- C11H20N2O3 (P1): r2SCAN+D3(BJ) (remark: doubtful: the cell isn't fully relaxed) atomic volume 8 A^3/atom [experiment: volume 8.64 Å³/atom (298 K, diffraction)]
- C6H2Br2N2O (P212121): LDA conduction-band effective mass 4.18 m0
- TaNbCo3Al3 (P4mm), +1% biaxial strain in the (001) plane: r2SCAN out-of-plane strain ε_⊥ for the (001) orientation -1.325 %
- Mn-Cu-Al compound MnCu4Al5 (P4/mmm): r2SCAN magnetization M 0.2 Bohr magnetons per atom
- zirconium hafnium chromium carbide (ZrHfCrC) (P-6m2), constrained to the ZrWCrC lattice: MS0 DOS near E_F (about ±0.2 eV) 0.797 states/eV per atom, spin polarization around the Fermi energy -17.41 %, maximum local spin moment 1.241 μ_B
- Au-In compound Au3In2 (R-3m): PET-MAD-S 1.6 (machine-learned potential) (remark: doubtful: it relaxed to a cell whose proportions differ from the given one's by over 8%; without LO-TO splitting) top zone-centre optical mode 127 cm^-1
- stibnite antimony trisulfide (Pnma), -0.75% equibiaxial strain in (100): r2SCAN+D3(BJ) calculated E_g (direct) 1.563 eV [experiment: unstrained Sb2S3 (Pnma): smallest direct gap 1.72 eV (single crystal, direct, optical absorption)]
- pyrite-type SiN2, +1.2% [001] uniaxial strain: GFN1-xTB (tight binding) (remark: doubtful) conduction-band effective mass 1.95 m0
- gadolinium aluminum hydride (GdAlH6) (R-3m): SevenNet-l3i5 (machine-learned potential) atomic volume 9 A^3/atom
- V2WSi6 (C222), -2% uniaxial strain along [001]: r2SCAN+SOC atomic volume 13 A^3/atom
- strontium bismuth oxide (Sr2Bi2O7) (C2/m): SevenNet-0 (machine-learned potential) Hill shear modulus 12.97 GPa, E_Hill 36.10 GPa, Poisson's ratio ν_H in the Hill approximation 0.392, longitudinal sound speed in the polycrystalline material 3.725 km/s, transverse acoustic velocity v_T in polycrystalline form 1.573 km/s, Debye temperature from elastic constants 194.1 K
- rutile GeO2 (P42/mnm): PBE0@PBE calculated band gap E_g 4.2 eV [experiment: optical gap 5.35 eV (rutile, direct-allowed transition)]